At the PBE level, CuAgF<sub>4</sub>(001) surface in No. 14 (thickness t = 5.7 Å) shows an E<sub>vac</sub> − E<sub>CBM</sub> of 6.9 eV.
At the r2SCAN+rVV10 level, the (100) surface of ZrTiO4 in Pmma (5.8 Å film) shows an E<sub>vac</sub> − E<sub>CBM</sub> of 4.1 eV.
At the HSE06 level, zinc blende MgTe(110) surface (thickness t = 20.7 Å) shows an E<sub>vac</sub> − E<sub>CBM</sub> of 3.2 eV.
Measurements on Ta2O5 (phase not stated) find an electron affinity of 3.3 eV. According to PBE, Ta<sub>2</sub>O<sub>5</sub>(010) surface in No. 59 (thickness t = 6.6 Å) has an E<sub>vac</sub> − E<sub>CBM</sub> of 3.7 eV.
In experiments on InSe (layered, R3m), the electron affinity is 4.45 eV (few layers). At the HSE06@PBE level, a two-dimensional (2D) nanosheet of InSe in No. 160 (2-layer slab) shows an E<sub>vac</sub> − E<sub>CBM</sub> of 4.3 eV.
According to r2SCAN+D3(BJ), a sheet of In4TeSeS2 in Pm (1 layer) (remark: doubtful) has an E<sub>vac</sub> − E<sub>CBM</sub> of 4.4 eV.
According to PBE0@PBE, AlGa<sub>2</sub>P<sub>2</sub>As(010) surface in No. 8 (thickness t = 5.9 Å) has an E<sub>vac</sub> − E<sub>CBM</sub> of 4.5 eV.
Measurements on Sb2Se3 (Pnma) find an electron affinity of 4.15 eV. According to HSE06@PBE, a two-dimensional (2D) nanosheet of Sb<sub>2</sub>Se<sub>3</sub> in No. 62 (2-layer slab) has an E<sub>vac</sub> − E<sub>CBM</sub> of 4.0 eV.